Simulation summary

Compound; Symmetry; Case; Theory; Remark; Result; measured
NiBa2SbO6; I4/mmm; -; SG4; doubtful: the average over energy may be far from the value at the Fermi level itself, and can even change the other way; electronic DOS in a window of about ±0.4 eV centered on the Fermi energy 0.425 states/eV per atom; -
RhLiRbF6; P312; -; DFT-r2SCAN; -; "cell parameter a 5.213 Å; lattice parameter c 6.213 Å; density 3.513 g/cm³; mean NN distance 2.029 Å; shortest nearest-neighbor distance 1.920 Å"; -
HgCd2MgS4; I-42m; Be-on-Mg substitution, 1 in 4; DFT-PBEsol; -; substitutional energy 1.0 eV; -
SrZnO2; Pnma; -; DFT-HSE06; -; calculated direct gap Eg,dir 3.848 eV; SrZnO2 (Pnma): band gap 3.95 eV (nanostructure, optical absorption edge)
Al3Ga3In2P8; Pm; neutral antisite Ga on the In sublattice (site 1 of 2), 32-atom cell; DFT-r2SCAN; -; "average displacement of first-nearest-neighbor atoms away from the defect site -0.123 Å; largest displacement of a host atom 0.157 Å"; -
IrInO4; P2/c; (001) surface, 10.6 Å film; DFT-r2SCAN; -; surface energy σ 1.4 J m-2; -
CuAg4Li; Amm2; -; AM05; -; electronic DOS in a window of about ±0.4 eV centered on the Fermi energy 0.286 states/eV per atom; -
SrYAuSe3; P21/m; (010) surface, 10.2 Å film; HSE12; -; calculated Eg 2.4 eV; -
Al6NiCo5; Immm; -; DFT-PBEsol; doubtful: the average over energy may be far from the value at the Fermi level itself, and can even change the other way; electronic DOS in a window of about ±0.4 eV centered on the Fermi energy 0.538 states/eV per atom; -
MoWSe4; R3m; neutral antisite W on the Mo sublattice, 24-atom cell, from the pure elements; DFT-HSE06; doubtful: it includes the strain energy of another functional's geometry; formation energy E_f 0.3 eV; -
Al4Cr; I4/m; -; SevenNet-l3i5 (machine-learned potential); doubtful: it relaxed to a cell whose proportions differ from the given one's by over 8%; lowest zone-center optical phonon frequency (negative if imaginary) 177.7 cm^-1; -
TiHfSe3Te; Pm; neutral Hf vacancy, 24-atom cell; r2SCAN+D3(BJ); doubtful: the cell, or its vacuum, may be too small for this result; electronic DOS in a window of about ±0.4 eV centered on the Fermi energy 0.314 states/eV per atom; -
Ga2V3TaC2; P3m1; Fe-on-vanadium substitution (site 1 of 3), 16.7% Fe; DFT-PBEsol; -; "electronic DOS in a window of about ±0.4 eV centered on the Fermi energy 0.561 states/eV per atom; electron spin polarization in an energy window around EF -9.37 %; largest local magnetic moment (spin contribution) 1.240 μB"; -
Pb2SeTe; P2/m; (110) face, 7.7 Å film; DFT-PBEsol; -; EA 4.2 eV; -
Al3Ga4Ag; C2/m; (010) face, 4.3 Å film; SevenNet-0 (machine-learned potential); -; surface energy σ 0.6 J m-2; -
L12 Co3V; -; Zr-on-vanadium substitution, 1 in 8; DFT-HSE06; -; electronic DOS in a window of about ±0.4 eV centered on the Fermi energy 0.311 states/eV per atom; -
CoW4Ta5; P4/mmm; -; DFT-r2SCAN; -; mean atomic volume 16 Å3/atom; -
AlLaO3; C2/c; (001) face, 11.3 Å film; TM; doubtful: it includes the strain energy of another functional's geometry; surface energy σ 0.8 J m-2; -
VSc3O6; R-3; -; OFR2; -; largest local magnetic moment (spin contribution) 1.756 μB; -
HfBe2; P6/mmm; -; MS-B86bl; -; electronic DOS in a window of about ±0.4 eV centered on the Fermi energy 0.552 states/eV per atom; -
TiHfC2; Pmmn; (100) face, 9.5 Å film; DFT-HSE06; -; electronic DOS in a window of about ±0.2 eV centered on the Fermi energy 0.198 states/eV per atom; -
TiRh3; Pm-3m; (111) surface, 6.6 Å film; DFT-PBEsol; -; work function φ 5.0 eV; -
V2Ni3O8; Cmce; N-on-O substitution (site 2 of 3), 1 in 16; DFT-r2SCAN; -; "net magnetic moment of the simulation cell (spin only) 11 μB; largest local magnetic moment (spin contribution) 1.631 μB"; -
Ni2HfCa; P4/mmm; Cd-on-Ca substitution, 12.5% Cd; DFT-r2SCAN; -; electronic DOS in a window of about ±0.4 eV centered on the Fermi energy 0.599 states/eV per atom; -